1. monoclinic AgC₂O₂ (P2₁/c): r²SCAN+rVV10 largest longitudinal-mode acousto-optic figure of merit 44.90 10⁻¹⁵ s³/kg, maximum n⁷p²/(ρv) for Brillouin scattering 1375.8 10⁻⁹ m² s/kg, pressure derivative of the average refractive index (dn/dP) 19.90 10⁻³ per GPa, highest photoelastic stress coefficient 57.71 per TPa
2. rhombohedral BiCdO₃ (R3): derived from AMSET without the carriers' screening of phonons (r²SCAN's bands fitted to HSE06's, with spin-orbit coupling), and from the phonons' Boltzmann equation (r²SCAN) n-type zT_max at 900 K with κ_lat extrapolated from 300 K 0.273
3. orthorhombic TaMnP (Pnma): DFT-r2SCAN magnetization M 0.00 μ_B/atom
4. Nd2EuS4 (I-42d): r²SCAN+rVV10 (remark: 4f moments left out; the magnetic order is undecided) maximum local magnetic moment 6.74 Bohr magnetons, net magnetization 0.51 T, E(lowest non-FM order) − E(FM) 0.0 meV per magnetic atom
5. BaMn2Sb2 (I4/mmm): DFT-HSE06 computed band gap 0.84 eV [expt.: band gap 0.41 eV (tetragonal ThCr2Si2-type, four-probe electrical resistivity)]
6. Sr4Zn3Si5 (P-6m2): DFT-r2SCAN K0 54 GPa
7. tetragonal ordered ScCd₀.₂₅Zn₀.₇₅ (P4/mmm): DFT-r2SCAN heat of formation -0.39 eV/atom
8. MgGe2O5 (Cmcm): DFT-HSE06 computed band gap 4.44 eV
9. CaBe2As2 (P-3m1): DFT-HSE06 computed band gap 1.26 eV
10. hexagonal Lu₂Se (P6₃/mmc): DFT-PBEsol shear modulus 45 GPa, tensile modulus 111 GPa
11. tetragonal Ho₅GaS₄ (I4/m): Meep, on r²SCAN WGP extinction ratio at 365 nm 14.5 dB, 365 nm transmittance as a wire-grid polarizer 64 %
12. orthorhombic LaCrOTe₂ (Pnma): DFT-r2SCAN K0 60 GPa
13. monoclinic Sc₅GeS₅ (C2/m): DFT-r2SCAN cell volume per atom 19.9 Å3/atom
14. Nb₂InC MAX phase (P6₃/mmc): DFT-PBEsol bulk resistivity at room temperature 20.1 μΩ cm
15. CuSi2P3 (Cc), (13-3) surface: r²SCAN+rVV10 γ_surf 1.13 J/m2
16. triclinic Sr₃Ga₄O₉ (P1̄): G0W0 from r²SCAN computed minimum direct G0W0 band gap without excitonic effects 5.59 eV
17. orthorhombic MgAuO₂ (Cmmm): DFT-r2SCAN cell volume per atom 12.0 Å3/atom
18. MgCrTi(PO4)3 (R3c): r²SCAN+U K0 142 GPa
19. orthorhombic AgInS₂: DFT-HSE06 electron Fermi-surface complexity factor calculated with the HSE06 hybrid functional 0.9, minimum eigenvalue of the electron effective mass tensor at the HSE06 level 0.16 m_e, largest principal electron effective mass (HSE06) 0.18 m_e, minimum vertical separation between the two lowest conduction bands near the CBM (HSE06) 1.41 eV, assured n-type complexity factor calculated with the HSE06 hybrid functional 0.9, assured HSE06 electron DOS effective mass 0.17 m_e
20. trigonal MgAl₂Si₂ (P3̄m1): DFT-r2SCAN shear modulus 40 GPa, tensile modulus 100 GPa
21. triclinic Cu₂Mg(PO₄)₂ (P1): DFT-HSE06 ω_max(Γ) in HSE06 without LO-TO splitting 1144 cm-1, IR intensity of the strongest mode (HSE06) 1416 km/mol per formula unit, HSE06 total integrated infrared absorption intensity per unit volume 58.87 km/mol per Å³, HSE06 intensity of the strongest IR band as a share of the total IR intensity 17 %, frequency ω of the mode with the highest IR intensity at the HSE06 level 1011 cm-1
22. CaZn (Cmcm): DFT-r2SCAN cell volume per atom 26.1 Å3/atom
23. monoclinic RbNa₂HoBr₆ (C2): r²SCAN+rVV10 shear modulus 7 GPa, tensile modulus 16 GPa
24. monoclinic Sm₂MgTiO₆ (P2₁/c): r²SCAN+U D_calc 6.66 g/cm³, signed distance to the hull of all other phases (positive above) -19 meV per atom